DFT results

## SnSSe (#156), isolated sheet, number of layers: 3
HSE06@PBE results
theoretical bandgap: 1.33 eV
experimental value: SnSSe (alloy, P-3m1): band gap = 1.59 eV (nanostructure, diffuse reflectance)

## ordered Hf0.5Zr0.5C(11-20) (#166), 4.9 Å slab
PBEsol results
work function Φ: 3.61 eV

## ZrTi4N5 (C2/m), Pb substituting for Ti (site 2 of 2), 1 in 12
r2SCAN+rVV10 results
remark: doubtful: it includes the strain energy of another functional's geometry
ΔE_sub: 8.54 eV

## GeS (R3m), (11-20) surface, 3.8 Å film
PBE results
electron affinity χ: 3.90 eV
experimental value: GeS (Pnma): electron affinity = 4.11 eV (photoemission ionisation energy minus band gap)

## NbReSi4(100) (#12), 11.9 Å slab
PBEsol results
remark: doubtful: it includes the strain energy of another functional's geometry
E_surf: 2.39 J/m^2

## FeSiO3(001) (#15), 5.0 Å slab
PBE0 results
theoretical bandgap: 2.61 eV

## SnPtSSe3 (#6)
r²SCAN results
theoretical largest eigenvalue gap in the neighborhood of the Fermi level: 0.639 eV
theoretical E_gap (HOMO-LUMO): 0.639 eV

## B27 TiSi
PBE results
mean atomic volume: 14.9 Å^3/atom